compound  symmetry  case  experiment  theory  atomic volume [Å³/atom]
Ni2LiSb  Fm-3m  -  -  HSE06  13.0
TiPt6Pd  P4/mmm  -  -  PBEsol  14.8
BiMg2Na3O6  C2/m  -  -  HISS+SOC  11.3
Na4Rb2KCsTe4  I4mm  -  -  PBEsol  36.6
cubic Hf3N4  I-43d  +1.5% uniaxial strain along [110]  unstrained Hf3N4 (I-43d): volume 10.75 Å³/atom (diffraction)  PET-MAD-S 1.6 (machine-learned potential)  10.9
CsNaCd2Sb2  P-3m1  -  -  WC  31.4
Cu2SiSe3  Cc  -  -  LDA  19.8
NiRuW2  I4/mmm  -  -  HSE06  13.8